formula & space group & system & theory & remark & result & experiment \\
\hline
Ag2CuTaTe4 & P-42m & at 6 GPa & PBEsol & - & volume 24.8 Å³/atom & - \\
TiNbGaAl & Pmmm & biaxial ε$_{∥}$ = -2%, (100) plane & optB86b-vdW & - & volume 15.8 Å³/atom & - \\
Hf5S3Se5Te2 & P3m1 & - & r²SCAN+D3(BJ) & - & lowest optical phonon at the zone centre (negative if imaginary) 11.87 cm⁻¹ & - \\
TaW$_{2}$MoP$_{4}$ & P3m1 & - & HISS & - & volume 14.4 Å³/atom & - \\
ordered Cd$_{0.5}$Hg$_{0.5}$Se$_{0.25}$S$_{0.5}$Te$_{0.25}$ & Pm & ε_[010] = -1%, uniaxial & Stillinger-Weber (force field) & - & energy relative to the unstrained cell 0.514 meV/atom; uniaxial stress, positive in tension -0.607 GPa & - \\
LiAgIn2Se3S & P1 & - & MACE-MPA-0+D3(BJ) (machine-learned potential) & - & bulk modulus 43 GPa & - \\
BeHgMg$_2$S$_3$Te$_3$Zn$_2$ & P1, #1 & - & r²SCAN & - & formation energy -0.83 eV/atom & - \\
LaPt$_{2}$Al & R$\bar{3}$m & - & PBEsol & - & elastic constant C13 84.36 GPa; elastic constant C33 134.1 GPa; elastic constant C44 30.64 GPa; Drude plasma energy (mean over directions) 5.074 eV; Drude plasma energy (in the basal plane) 5.485 eV; Drude plasma energy (along c) 4.133 eV & - \\
orthorhombic-I ZrO$_{2}$ & Pbca & - & HISS & - & computed smallest direct gap 6.407 eV & ZrO2 (monoclinic, P21/c): smallest direct gap 5.3 eV (electron energy loss spectroscopy) \\
BaTiNb$_{2}$O$_{8}$ & P$\bar{3}$m1 & - & PBEsol & - & volume 16.7 Å³/atom & - \\
Sc$_{6}$ZnGeN$_{8}$ & P$\bar{4}$2m & - & PET-OMAD-S (machine-learned potential) & without LO-TO splitting & highest zone-center phonon 687 cm-1 & - \\
B2 TiCo & Pm$\bar{3}$m & biaxial ε$_{∥}$ = +3%, (110) plane & MEAM (force field) & - & energy relative to the unstrained cell 23.43 meV/atom; mean in-plane stress, positive in tension 9.353 GPa & - \\
ordered In$_{0.5}$Ga$_{0.25}$Al$_{0.25}$Sb & Pm & - & evGW0@r²SCAN & - & computed smallest direct gap 0.562 eV & - \\
Sr$_{3}$La$_{2}$O$_{5}$Te & P4/mmm & - & HSE06 & - & computed band gap 1.55 eV & - \\
Ge2TeS2 & Cc & - & HSE06 & - & hole mass (harmonic mean over directions) 1.115 m_e; shear modulus (Hill average) 4.80 GPa; Young's modulus (Hill average) 11.68 GPa; Poisson's ratio (Hill average) 0.218; longitudinal speed of sound in a polycrystal 2.078 km/s; transverse speed of sound in a polycrystal 1.248 km/s & - \\
AlB$_{2}$P$_{3}$ & P3m1 & - & HSE06 & - & computed smallest direct gap 2.256 eV & - \\